Computed values

Q: What does r2SCAN0 give for HfTi3O8 [P2, monoclinic] ((001) plane strained biaxially by +2.25%)?
A: The computed band gap is 5.21 eV.

Q: What does PBEsol+U give for Hg2Zn5S6Te [R3m, rhombohedral] (ε_biax = +2% in the (0001) plane, all other strains zero)?
A: The computed band gap is 0.00 eV.

Q: What does rev-vdW-DF2 give for lead(II) metavanadate [C2/m, monoclinic] ((001) plane strained biaxially by +1.5%)?
A: The computed band gap is 2.07 eV.
When unstrained PbV2O6 (Pnma) is measured, the band gap is 2.6 eV.

Task: estimate the BLYP result for ThBi2 [P4/nmm, tetragonal] (under an applied pressure of 2 GPa).
Answer: computed band gap 0.00 eV